{"compound": "GeNb2SiTa2", "space_group": "P4mm, No. 99", "method": "HSE06", "volume [Å³ per atom]": 17}
{"compound": "Ba2Sr2Ag", "space_group": "P4/mmm", "method": "PBEsol", "volume [Å³ per atom]": 50}
{"compound": "AgCu8", "space_group": "I4/mmm, No. 139", "method": "GFN1-xTB (tight binding)", "volume [Å³ per atom]": 15}
{"compound": "O6PbSnTi2", "space_group": "Amm2, No. 38", "method": "PBEsol", "volume [Å³ per atom]": 13}
{"compound": "TaRu2In", "space_group": "Fm-3m", "method": "r2SCAN+rVV10", "volume [Å³ per atom]": 16}
{"compound": "InB3P2Sb2", "space_group": "Cmm2", "method": "PET-OMAD-S (machine-learned potential)", "volume [Å³ per atom]": 18}
{"compound": "OZr3", "space_group": "R-3c, No. 167", "method": "PET-MAD-S 1.6 (machine-learned potential)", "volume [Å³ per atom]": 18, "experiment": "volume 17.83 Å³/atom (diffraction)"}
{"compound": "Ge8Si3Sn", "space_group": "Pmm2, No. 25", "method": "HSE06", "volume [Å³ per atom]": 23}
{"compound": "AgBi3S6", "space_group": "P-1, No. 2", "system": "+1.6% uniaxial strain along [010]", "method": "optPBE-vdW", "volume [Å³ per atom]": 26}
{"compound": "C2SiTi", "space_group": "P3m1, No. 156", "system": "at 6 GPa", "method": "WC", "volume [Å³ per atom]": 11}
{"compound": "AlInO3", "space_group": "R3m, No. 160", "method": "SevenNet-0+D3(BJ) (machine-learned potential)", "volume [Å³ per atom]": 11}
{"compound": "NNbTa", "space_group": "P4/nmm, No. 129", "method": "PBEsol", "volume [Å³ per atom]": 13}